DFT results

MgCd3SeS3 in Amm2 | MACE-MPA-0 (machine-learned potential) | ΔE_f: -0.82 eV atom⁻¹
Pd5In2Cu in I4/mmm | r2SCAN+SOC | volume per atom: 15.6 Å^3/atom
KAsF4 in C2 | GGA-PBEsol | ⟨ε_∞⟩: 2.225 | n_avg (long-wavelength limit, mean over directions): 1.492
CuAu-ordered Al0.5Ga0.5N in P-4m2 | HSE06 hybrid DFT | computed direct band gap: 4.178 eV
NiAl4 in R-3m | GGA-PBEsol | lowest zone-center optical phonon frequency (negative if imaginary): 93.38 cm^-1
BeMgSe2 in C2 | TM | computed band-gap energy: 2.86 eV
In3CrNi2O6 in C2/m | PBEsol+DMFT | computed band-gap energy: 0.00 eV
SrSn2N2 in R-3m | r2SCAN+D3(BJ) | volume per atom: 19.3 Å^3/atom
hcp argon in P63/mmc | PBEsol+D3(BJ) | lowest zone-center optical phonon frequency (negative if imaginary): 30.53 cm^-1
MoRu3Al2 in P4/mmm | HSE12s | volume per atom: 13.5 Å^3/atom
Zn2Be3Te5 in I-4m2 | B3PW91 | computed direct band gap: 3.116 eV
Ti2MoGa in P4/mmm | GGA-PBEsol | ΔE_f: -0.42 eV atom⁻¹
ReB2-type RuB2 in P63/mmc, -1% uniaxial strain along [0001] | r2SCAN meta-GGA | lowest zone-center optical phonon frequency (negative if imaginary): 180.3 cm^-1
WRu in Pmma | DFT-LDA | near-Fermi-level density of states (DOS, window half-width ≈ 0.2 eV): 1.058 states/eV per atom | ⟨v_F⟩: 3.780 10⁵ m/s
Ag2PtCuAl2 in C2 | r2SCAN+rVV10 | computed band-gap energy: 0.00 eV
In2AlNAs2 in P3m1 | N12 | near-Fermi-level density of states (DOS, window half-width ≈ 0.2 eV): 0.102 states/eV per atom
ordered CsLaS0.5Se1.5 in P3m1, (0001) in-plane biaxial strain of +1.5%, no out-of-plane cell relaxation | r2SCAN meta-GGA | static dielectric constant: 12.6
Mg2CdZn3O6 in P3m1 | GGA-PBEsol | bulk modulus B: 168 GPa
HgZn3S2Te2 in P3m1 | SG4 | volume per atom: 24.8 Å^3/atom
Ba2V3O9 in P21, (001) plane strained biaxially by -1% | HSE12 | volume per atom: 14.8 Å^3/atom [observed: unstrained Ba2V3O9 (P21): volume 14.70 Å³/atom (diffraction)]
ordered Cd0.125Zn0.875Se0.25Te0.75 in Pmm2, (010) plane strained biaxially by +1.6% | MACE-MPA-0 (machine-learned potential) | strain energy: 3.876 meV/atom | average in-plane stress (tensile positive): 1.320 GPa
ordered Ta0.5Nb0.5S1.75Se0.25 in P3m1 | rVV10 | ΔE_f: -1.09 eV atom⁻¹
Li4AuBr5 in R3m | PET-OMat-S (machine-learned potential) | lowest zone-center optical phonon frequency (negative if imaginary): -26.09 cm^-1
NaSrSCl in R3m | r2SCAN meta-GGA | mean phonon thermal conductivity κ_ph at a temperature of 300 K: 2.245 W/m-K | basal-plane (⊥ c) lattice thermal conductivity at T = 300 K: 2.721 W/m-K | c-axis lattice thermal conductivity at 300 K: 1.291 W/m-K | average κ_L at 300 K (isotopically pure): 2.256 W/m-K